When monoclinic PtSn₂Se₆ (C2/m) (under biaxial strain of -2% in the (001) plane) is calculated with rev-vdW-DF2, the volume is 23.8 Å³ per atom.

We ran r²SCAN+rVV10 on 3R-copper indium oxide and found that its volume is 13.5 Å³ per atom. Measurements on it find a volume of 13.60 Å³/atom (diffraction).

We ran GGA-PBEsol on Ni3PtAg5 (Imm2) (no spin) and found that its volume is 14.4 Å³ per atom.

When Bi2O3 (P-421c) is calculated with HSE06, the volume is 17.6 Å³ per atom. In the lab, it shows a volume of 16.91 Å³/atom (diffraction).

We ran PET-MAD-S 1.6 (machine-learned potential) on tetragonal W₂Zr₃ (I4/mmm) and found that its volume is 19.9 Å³ per atom.

We ran r²SCAN on orthorhombic WV₂Si₆ (C222) (uniaxial [001] strain of +1%) and found that its volume is 12.9 Å³ per atom.

When chalcopyrite BeGeN₂ is calculated with HSE03, the volume is 9.1 Å³ per atom.

When rutile tin dioxide (P4₂/mnm) (under biaxial strain of -3% in the (100) plane) is calculated with MACE-MPA-0 (machine-learned potential), the volume is 12.2 Å³ per atom. In the lab, unstrained SnO2 (P42/mnm) shows a volume of 11.97 Å³/atom (diffraction).